DFT results

When AgAlSe2 (I-42d) is measured, the band gap is 2.55 eV.
Task: estimate the G0W0 with spin-orbit coupling result for chalcopyrite AgAlSe₂.
Answer: calculated band-gap energy 2.57 eV

Q: What does DFT-r2SCAN give for Zr₆As₂O (C2/m)?
A: The ΔHf is -1.33 eV/atom.

Task: estimate the DFT-r2SCAN result for interstitial As in Gd2Mo3O12 (P-421m).
Answer: Eb of one added As atom -2.76 eV, volume change on inserting one As atom -5.7 Å3 and change in total magnetic moment of the cell on adding one As atom 1 μ_B

Q: What does DFT-PBEsol give for Sn₇WO₁₆ (Immm)?
A: The ΔHf is -1.74 eV/atom.

Measurements on CaNb2O6 (Pbcn) find a formation enthalpy of -2675.2 kJ/mol, or -3.0807 eV/atom (298 K).
Q: What does DFT-r2SCAN give for CaNb2O6 (P21/c)?
A: The ΔHf is -3.12 eV/atom.

Task: estimate the DFT-r2SCAN result for ScZr₂NbC₄ (R3̄m).
Answer: rigidity modulus 165 GPa and elastic modulus (E) 399 GPa

Task: estimate the r²SCAN+U+rVV10 result for AlMoO₃ (P2₁/m).
Answer: bulk modulus K 122 GPa

Q: What does HSE06 with spin-orbit coupling where it matters, averaged at 300 K, over all directions give for AlGeO₃ (P3̄1m)?
A: The average hole effective mass (HSE06) is 0.71 m₀.

Task: estimate the DFT-r2SCAN result for the LaNbN₂ (011) surface (Pnma).
Answer: surface energy γ 1.42 J/m²

Task: estimate the DFT-HSE06 result for olivine-type NaLuGeO₄.
Answer: ΔHf -2.54 eV/atom

Task: estimate the DFT-r2SCAN result for Ni₃Al₁₅Ge₄ (Im3̄m).
Answer: ΔHf -0.21 eV/atom

Task: estimate the DFT-r2SCAN result for LaY₂Ga₄ (Immm).
Answer: ΔHf -0.78 eV/atom